With DFT-PBE, we obtain for 2H-CuInO2 (P63/mmc) a volume of 14 Å^3/atom. When CuInO2 (R-3m) is measured, the volume is 13.60 Å³/atom (diffraction). Calculations on TiW (Cmmm) ((001) in-plane biaxial strain of -1%) with DFT-PBEsol yield a maximum first-shell Ti–neighbour separation r_max of 2.724 Å and a (001) out-of-plane strain of 1.205 %. With DFT-PBEsol, we obtain for YSc3InN5 (Cm) ((010) in-plane biaxial strain of +1%) a volume of 12 Å^3/atom. With DFT-r2SCAN, we obtain for KCdSb (P4/nmm) (under uniaxial strain of -1.5% in the [110] direction) (remark: doubtful) a softest optical mode frequency at q = 0 (negative if unstable) of 22.86 cm-1. Calculations on CuAlO2 (P4mm) with AM05 (remark: doubtful) yield a volume of 10 Å^3/atom. In the lab, CuAlO2 (R-3m) shows a volume of 10.04 Å³/atom (diffraction). Calculations on Sn4SiGeAs8 (Pm) with DFT-PBE yield a theoretical band gap Eg of 0.0 eV. Calculations on cubic BaTiO3 (Pm-3m) with RPBE yield a formation energy of -2.9 eV atom⁻¹. Experiment gives BaTiO3 (P4mm) a formation enthalpy of -1659.8 kJ/mol (298 K). With Stillinger-Weber (force field), we obtain for Zn8S5Se3 (P3m1) (-2% uniaxial strain along [1-100]) a total energy per atom referenced to zero strain of 2.179 meV/atom and a uniaxial normal stress (compression negative) of -1.627 GPa. Calculations on ScAgF4 (R-3m) with mBJ (remark: doubtful) yield an electron effective mass m* of 2.38 mₑ. Calculations on ordered HgSe0.5Te0.5 (P-4m2) with DFT-PBEsol yield a formation energy of -0.2 eV atom⁻¹. Calculations on Co3Fe (R-3m) with DFT-PBEsol yield a D_calc of 9.125 g cm⁻³, an avg. NN distance rNN of 2.450 Å, a cell length a of 2.465 Å, a lattice constant c of 24.14 Å and a mean distance d_avg of the 12 nearest atoms from the Co site of 2.461 Å. With DFT-PBEsol, we obtain for Au4InBi (R3) (-4.5% biaxial strain in the (0001) plane) a half-trace of the in-plane stress tensor (compression negative) of -8.030 GPa. With HSE06+D3(BJ), we obtain for InBAs2 (R3) a theoretical band gap Eg of 0.0 eV. Calculations on SiO2 (I41/amd) (under uniaxial strain of -1.6% in the [100] direction) with non-SCC DFTB (tight binding) yield a softest optical mode frequency at q = 0 (negative if unstable) of 377.6 cm-1. Calculations on rocksalt ZrC (Fm-3m) with PET-OMAD-S (machine-learned potential) yield a VRH shear modulus G of 141.1 GPa, a Young's modulus (Voigt–Reuss–Hill average) of 351.3 GPa, a second-order elastic constant C11 of 493.0 GPa, a second-order elastic constant C12 of 97.92 GPa, a second-order elastic constant C44 of 112.3 GPa and a ν_VRH of 0.245. In experiments on it, the shear modulus is 172 GPa (single crystal, 298 K), the Young's modulus is 400 GPa (298 K), the C11 is 470 GPa (roughly, at room temperature, from phonon dispersion curves), the C12 is 98.7 GPa (cubic, single crystal, 298 K), the C44 is 159.3 GPa (cubic, single crystal, 298 K) and the Poisson's ratio is 0.196. Calculations on Ag2In (Cm) (+1.2% biaxial strain in the (001) plane) with LAK yield a density of states within about 0.2 eV of the Fermi energy of 0.220 states/eV per atom. With DFT-PBE, we obtain for ErNiGa4 (Cmcm) a formation energy of -0.5 eV atom⁻¹. With SevenNet-l3i5 (machine-learned potential), we obtain for RbLaRu2O6 (P4/mmm) a second-order elastic constant C44 of 61.58 GPa, a ν_VRH of 0.332, a longitudinal acoustic velocity (polycrystalline average) of 6.123 km/s, a polycrystalline transverse sound velocity of 3.074 km/s and a Debye temperature from elastic wave velocities of 438.1 K. With GFN1-xTB (tight binding), we obtain for ordered AlAs0.75Sb0.25 (Cm) ((010) in-plane biaxial strain of +1.5%) a volume of 23 Å^3/atom. With PBE+D3(BJ), we obtain for NiPS3 (C2/m) ((001) in-plane biaxial strain of -1%) a maximum local spin moment of 1.067 μB, a total energy per atom referenced to zero strain of 2.255 meV/atom and a half-trace of the in-plane stress tensor (compression negative) of -1.941 GPa. As measured, unstrained NiPS3 (monoclinic layered honeycomb, C2/m) has an ordered moment of 1.05 μB (for Ni, quoted from earlier experiment). Calculations on YAlO3 (Pnma) with DFT-PBE yield a D_calc of 5.204 g cm⁻³, an avg. NN distance rNN of 1.992 Å, a cell length a of 5.395 Å, a unit-cell parameter b of 7.443 Å, a lattice constant c of 5.209 Å and a min. NN distance for Al of 1.925 Å. Experimentally, it has a density of 5.37 g/cm³ (298 K, Ce-activated) and a = 5.33, b = 7.37, c = 5.18 Å (on the paper's own axes). With DFT-r2SCAN, we obtain for PtPdNi2Ge4 (Pm) a density of states within about 0.2 eV of the Fermi energy of 0.275 states/eV per atom. With MS2, we obtain for Rb2YTe2F (Cmmm) (remark: doubtful) an electron effective mass m* of 0.36 mₑ. Calculations on BaSrTi2O6 (P4/mmm) (ordered P4/mmm structure with 67% unlike-atom pairs) with DFT-PBEsol yield a volume of 12 Å^3/atom.